Simulation summary

Calculations on Cu1 Ru1 Zr3 (space group Cmcm, No. 63) with DFT (r2SCAN) yield a calculated energy band gap of 0.00 eV.

Calculations on Nd1 O2 Rb1 (space group R-3m, No. 166) with hybrid DFT (HSE06) (remark: 4f levels left out) yield a calculated energy band gap of 4.84 eV.

Calculations on Pt1 Ti2 Zn2 (space group I4/mmm, No. 139) with DFT (r2SCAN) yield a calculated energy band gap of 0.00 eV.

Calculations on SrAl2O4 (space group Pnma) with hybrid DFT (HSE06) yield a calculated energy band gap of 6.25 eV. Experiment gives SrAl2O4 (P21) a band gap of 6.5 eV.

With hybrid DFT (HSE06), we obtain for I6 Pa1 Sc1 (space group C2/m, No. 12) a calculated energy band gap of 0.97 eV.

Calculations on Sr2GdCu2RuO8 (space group P4/mmm) with DFT (r2SCAN) yield a calculated energy band gap of 0.00 eV.

With hybrid DFT (HSE06), we obtain for C8H16Cl2O2Pt (space group C2/c, No. 15) a calculated energy band gap of 4.34 eV.

Calculations on Bi1 I1 O2 Zn1 (space group P21/m, No. 11) with hybrid DFT (HSE06) yield a calculated energy band gap of 3.53 eV.

With hybrid DFT (HSE06), we obtain for I1 Rh1 Te1 (space group C2/m, No. 12) a calculated energy band gap of 1.02 eV.

With r2SCAN+U, we obtain for F7 Np1 Rb2 (space group C2/c, No. 15) a calculated energy band gap of 1.58 eV.

With hybrid DFT (HSE06), we obtain for rutile (TiO2) a calculated energy band gap of 3.38 eV. Experimentally, it has a band gap of 3.0 eV (rutile).

With hybrid DFT (HSE06), we obtain for SrAl2Te4 (space group I4/m) a calculated energy band gap of 2.28 eV.